| Compound | Symmetry | Case | lab value | Method | Result |
|---|---|---|---|---|---|
| Al18Ga12In6N36:Cd | - | - | - | HSE06 multiphonon capture (equal parabolas, linear coupling) plus radiative capture | log10 of the hole capture coefficient -7.00 cm³/s |
| BeTaB4 | P6/mmm | - | - | GGA-PBE | volume 8 Å³/atom |
| slab of platinum on rhenium on osmium (0001) subjected to −0.6 percent strain at 170 °C | - | - | - | RPBE harmonic vibrations | M-CO stretch of atop CO 448 cm⁻¹; C-O stretch of atop CO 2064 cm⁻¹ |
| Cd knocked out of GaP at +1% strain | - | - | - | PBEsol Born-Oppenheimer dynamics | displacement threshold 6.74 eV |
| LiBa2LuSi2 | Pccm | (100) surface | - | r2SCAN+rVV10 | work function 1.9 eV |
| Cu2CaSi2 | I4/mmm | - | - | r²SCAN | energy of formation -0.4 eV/atom |
| Ca3AsCl3 | Pm-3m | - | - | r2SCAN+rVV10 | net moment 0.0 μB/atom |
| Nb Σ3(111) with Be | - | - | - | VASP (PBEsol) | segregation energy -1.78 eV per solute; embrittling potency -1.01 eV per solute; segregation energy of the least bound solute -1.78 eV; boundary expansion 0.403 Å |
| Si(111)–CH3 (ε = +0.5%) | - | - | - | Our DFT code (r2SCAN) | ionisation potential 3.85 eV |
| AgTe3 | Im-3m | - | AgTe3 (R3m): volume 28.44 Å³/atom (diffraction) | r2SCAN+rVV10 | volume 28 Å³/atom |
| W2ScCsO8 | P-3m1 | - | - | r²SCAN | electron self-trapping energy 0.43 eV; depth of the self-trapped electron's level 1.77 eV; depth of the level of an electron self-trapped on W 1.77 eV |
| ZrNF | P4/nmm | - | - | HSE06+D3 | energy of formation -2.4 eV/atom |